Crystal  Space group  System  Theory  Remark  Result  experiment
ScMo₅  No. 12  +1.5% biaxial strain in the (001) plane  hybrid DFT (HSE06)  -  atomic volume 16.4 Å³ per atom  -
Rb2NaP  P63/mmc  -  rSCAN  doubtful  reciprocal of the direction-averaged inverse hole effective mass 1.152 m0  -
HfSn₂Se₆  No. 12  -  r²SCAN+D3(BJ)  without LO-TO splitting  ω_max(Γ) 243 1/cm  -
KScS2  P-3m1  -  BEEF-vdW  without LO-TO splitting  ω_max(Γ) 324 1/cm  -
ordered PbGe₀.₅Si₀.₅O₄  No. 12  -  hybrid DFT (HSE06)  -  calculated electronic band gap 1.57 eV  -
ordered Sc₀.₆In₀.₂Al₀.₂N  No. 107  -  PET-MAD-S 1.6 (machine-learned potential)  -  atomic volume 11.1 Å³ per atom  -
MgFePt₂  No. 123  +1% biaxial strain in the (001) plane  hybrid DFT (HSE06)  without LO-TO splitting  ω_max(Γ) 301 1/cm  -
Zr6PtSi2  P-62m  -  DFT (PBEsol)  -  calculated electronic band gap 0.00 eV  -
Mo₄Al₃Pt  No. 35  -  PET-OMat-S (machine-learned potential)  -  lowest Γ-point phonon frequency excluding acoustic modes (imaginary reported as negative) -69.88 1/cm  -
CuAu-ordered CuInS₂  -  -0.5% biaxial strain in the (001) plane  HISS  -  calculated minimum direct band gap 1.836 eV; E(ε) − E(0) 0.296 meV/atom; avg. in-plane stress (+ = tension) -0.447 GPa  unstrained CuInS2 (I-42d): band gap = 1.56 eV (powder, optical transmission)
SrCd₅Se₆  No. 12  -  MS-B86bl  -  CBM effective mass 0.10 m0  -
TiSnS4  P3m1  -1% biaxial strain in the (0001) plane  r²SCAN+rVV10  -  atomic volume 21.2 Å³ per atom  -
YSc₂In₂N₅  No. 166  -2.25% biaxial strain in the (0001) plane  WC  -  calculated minimum direct band gap 1.547 eV  -
BAl₄Sb₅  No. 82  -  DFT (r2SCAN)  -  D_calc 4.495 g/cc; mean nearest-neighbour (NN) spacing 2.486 Å; a-axis length 9.456 Å; c 6.011 Å; mean distance between the boron site and the 4 closest atoms 2.321 Å  -
TaZrSi  Fmmm  -  r²SCAN+SOC  -  atomic volume 17.4 Å³ per atom  -
CuTlO₂  No. 166  -  DFT-LDA  -  density of states N(E) averaged over approximately EF ± 0.2 eV 0.623 states/eV per atom; ⟨vF⟩ 1.534 10⁵ m/s  -
ordered Sr₂Cd₀.₅Hg₀.₅PAs  No. 6  -  MACE-MPA-0 (machine-learned potential)  -  heat of formation -0.84 eV per atom  -
1T-PtS₂  -  +3.38% shear strain between [1-100] and [0001]  rev-vdW-DF2  without LO-TO splitting  ω_max(Γ) 334 1/cm  PtS2 (P-3m1): highest zone-centre phonon = 343 cm⁻¹ (film, Raman)
ordered LaCo₂Sb₁.₅As₀.₅  No. 38  -  DFT (r2SCAN)  without LO-TO splitting  ω_max(Γ) 261 1/cm  -
ZnNiP  No. 139  -  DFT (PBEsol)  -  resistivity ρ at 300 K 12.4 μΩ-cm  -
CaAg₂Ga  No. 166  -  vdW-DF-cx  doubtful: it relaxed to a cell whose proportions differ from the given one's by over 8%  heat of formation -0.26 eV per atom  -
ordered Cd₀.₂₅Zn₀.₇₅WO₄  No. 3  -1% biaxial strain in the (100) plane  HISS  -  calculated minimum direct band gap 5.219 eV  -
gamma′-Ni3Al  Pm-3m  -  PBEsol+DMFT  -  largest lasting magnetic moment of any d shell in the paramagnetic regime 0.151 μB; instantaneous d-shell moment (maximum over sites) 0.999 μB; quasiparticle mass enhancement 1.663  -
GaSbSeTe₂  No. 8  -  optB88-vdW  -  density of states N(E) averaged over approximately EF ± 0.4 eV 0.253 states/eV per atom  -